BEEF-vdW gives the (100) surface of BaCuSn [P4/nmm] (11.7 Å film) (remark: doubtful) a density of states within about 0.2 eV of the Fermi energy of 0.572 states/eV per atom.
LDA predicts that the (11-20) surface of Fe2CoNi [R3m] (6.2 Å film) (remark: doubtful: it includes the strain energy of another functional's geometry) has a surface energy γ of 3.3 J/m^2.
PBEsol predicts that Sc substituting for Ga in rock-salt GaN [Fm-3m] (1 in 16) has a substitution energy of -3.7 eV.
LDA predicts that the (110) facet of Ti₈Ir₂Ga [C2/m, no. 12] (t_film = 4.1 Å) has a work function Φ of 3.0 eV.
SevenNet-l3i5 (machine-learned potential) gives a substitutional sulfur impurity at the tellurium site in beryllium telluride (BeTe) [P4₂/mnm, no. 136] (1 in every 16 substituted) a substitution energy of -0.9 eV.
PET-OMAD-S (machine-learned potential) gives AlGa₇B₁₆ [P6/mmm, no. 191] a maximum phonon frequency at Γ (simulation cell) of 833.3 cm-1.
PBEsol gives the (100) facet of TaCo₂Ni [I4̄m2, no. 119] (t_film = 9.0 Å) a surface energy γ of 3.2 J/m^2.
rVV10 gives an isolated sheet of Ti₂Sn₃SSe₉ [Cm, no. 8] (2-layer-thick film) a density of states within about 0.2 eV of the Fermi energy of 0.245 states/eV per atom.
r2SCAN predicts that Ca4GeTe5 [I4/mmm] has a median energy of optical excitations of 3.699 eV.
HSE06 predicts that neutral interstitial lithium in PbCdZn₆Se₈ [P4̄2m, no. 111] (32-atom simulation cell, with respect to the elemental phases) (remark: doubtful: it includes the strain energy of another functional's geometry) has an energy of formation of 0.3 eV.
HSE06 gives the (112̄0) facet of PtPd₂Ge₄ [R3̄m, no. 166] (t_film = 9.8 Å) (remark: doubtful: it includes the strain energy of another functional's geometry) a surface energy γ of 1.0 J/m^2.
r2SCAN predicts that PrRuSi [P4/nmm] has a density of states within about 0.4 eV of the Fermi energy of 1.129 states/eV per atom, a spin polarisation of the electronic states near the Fermi level of 47.41 % and a largest atomic spin magnetic moment of 2.112 μ_B. In experiments on it, the ordered moment is 2.67 μB (for Pr, neutron diffraction).